First-principles data

Task: estimate the PET-OMAD-S (machine-learned potential) result for Zn3CdBe3S7 (space group R3m).
Answer: lowest optical-branch frequency at the BZ center (negative for an imaginary mode) 33.90 cm-1

Task: estimate the PBEsol result for Co2Ag2In3Sb3 (space group P3m1).
Answer: lowest optical-branch frequency at the BZ center (negative for an imaginary mode) 43.07 cm-1

Q: What does PET-MAD-S 1.6+D3(BJ) (machine-learned potential) give for C6H2F4O2 (space group P21/c) (+1% (010) biaxial strain)?
A: The lowest optical-branch frequency at the BZ center (negative for an imaginary mode) is 40.20 cm-1.

Q: What does r²SCAN+D3(BJ) give for C4H3BrN2 (space group P21/c) (at 2 GPa)?
A: The lowest optical-branch frequency at the BZ center (negative for an imaginary mode) is 31.62 cm-1.

Q: What does r2SCAN give for SnCuAu2 (space group Fm-3m)?
A: The lowest optical-branch frequency at the BZ center (negative for an imaginary mode) is 72.58 cm-1.

Task: estimate the MACE-MPA-0 (machine-learned potential) result for Co2Gd2Mg3 (space group C2/m).
Answer: lowest optical-branch frequency at the BZ center (negative for an imaginary mode) 91.23 cm-1

Task: estimate the PET-MAD-S 1.6 (machine-learned potential) result for Hf4Si2GeZn (space group P-6m2).
Answer: lowest optical-branch frequency at the BZ center (negative for an imaginary mode) 62.91 cm-1

Q: What does PBEsol give for Bi2FeSr3O9 (space group P-3m1)?
A: The lowest optical-branch frequency at the BZ center (negative for an imaginary mode) is -150.7 cm-1.

Task: estimate the PET-OMAD-S (machine-learned potential) result for Na8AgAuBr6 (space group Immm).
Answer: lowest optical-branch frequency at the BZ center (negative for an imaginary mode) -34.29 cm-1

Q: What does r2SCAN give for yttrium triiodide (space group P63/m)?
A: The lowest optical-branch frequency at the BZ center (negative for an imaginary mode) is 25.27 cm-1.

Task: estimate the r2SCAN result for strontium lanthanum gallate (space group I4mm) (constrained to the SrLaAlO4 lattice).
Answer: lowest optical-branch frequency at the BZ center (negative for an imaginary mode) 119.7 cm-1, mean high-frequency relative permittivity 4.204, zero-frequency electronic refractive index (directional average) 2.050 and birefringence Δn (ne − no) 0.040
Experiment gives unstrained SrLaGaO4 (tetragonal, I4/mmm) an electronic permittivity of 4.02 (along c, infrared reflectance). Experiment gives unstrained SrLaGaO4 (alloy, I4/mmm) a refractive index of 2.053 (along c, ellipsometry at 488 nm).

Q: What does PBEsol give for ordered Cd0.25Hg0.75S0.25Te0.75 (space group Amm2)?
A: The lowest optical-branch frequency at the BZ center (negative for an imaginary mode) is 14.39 cm-1.

Q: What does HSE06+D3 give for C2H6Zn (space group P21/c) (under an applied pressure of 2 GPa)?
A: The lowest optical-branch frequency at the BZ center (negative for an imaginary mode) is 63.81 cm-1.

Q: What does PET-OMat-S+D3(BJ) (machine-learned potential) give for C6H8N2O2 (space group P21/c) (under an applied pressure of 6 GPa)?
A: The lowest optical-branch frequency at the BZ center (negative for an imaginary mode) is 95.70 cm-1.

Q: What does LDA give for SnZrSe2Te2 (space group P2/m)?
A: The lowest optical-branch frequency at the BZ center (negative for an imaginary mode) is 31.96 cm-1.

Task: estimate the SevenNet-0 (machine-learned potential) result for In4GaP4Bi (space group R3m).
Answer: lowest optical-branch frequency at the BZ center (negative for an imaginary mode) 27.91 cm-1

Task: estimate the HSE06 result for Cu3AgRh2 (space group P4/mmm) (remark: doubtful).
Answer: lowest optical-branch frequency at the BZ center (negative for an imaginary mode) 75.77 cm-1

Task: estimate the AM05 result for Bi2PbCa4O2 (space group Pmm2).
Answer: lowest optical-branch frequency at the BZ center (negative for an imaginary mode) 47.33 cm-1

Task: estimate the PBEsol result for HfY2MgO6 (space group R-3).
Answer: lowest optical-branch frequency at the BZ center (negative for an imaginary mode) 123.8 cm-1, mean high-frequency relative permittivity 4.217, zero-frequency electronic refractive index (directional average) 2.054 and birefringence Δn (ne − no) -0.220

Task: estimate the PBEsol result for Na2H4AlO4Cl (space group P4/nmm).
Answer: lowest optical-branch frequency at the BZ center (negative for an imaginary mode) 86.59 cm-1, mean high-frequency relative permittivity 2.421, zero-frequency electronic refractive index (directional average) 1.556 and birefringence Δn (ne − no) -0.015

Q: What does PET-OMat-S+D3(BJ) (machine-learned potential) give for TeAsI (space group C2/m)?
A: The lowest optical-branch frequency at the BZ center (negative for an imaginary mode) is 37.64 cm-1.

Q: What does PBEsol give for dilithium metasilicate (space group Cmc21) (+3.6% [010] uniaxial strain)?
A: The lowest optical-branch frequency at the BZ center (negative for an imaginary mode) is 202.0 cm-1, the mean high-frequency relative permittivity is 2.711 and the zero-frequency electronic refractive index (directional average) is 1.646.
When unstrained Li2SiO3 (Cmc21) is measured, the refractive index is 1.604 (greatest principal value).

Task: estimate the MACE-MPA-0 (machine-learned potential) result for SnAu3 (space group Fm-3m).
Answer: lowest optical-branch frequency at the BZ center (negative for an imaginary mode) 62.96 cm-1

Task: estimate the MACE-MPA-0 (machine-learned potential) result for Au2Rh2Ca4CN (space group I4/mmm).
Answer: lowest optical-branch frequency at the BZ center (negative for an imaginary mode) 15.15 cm-1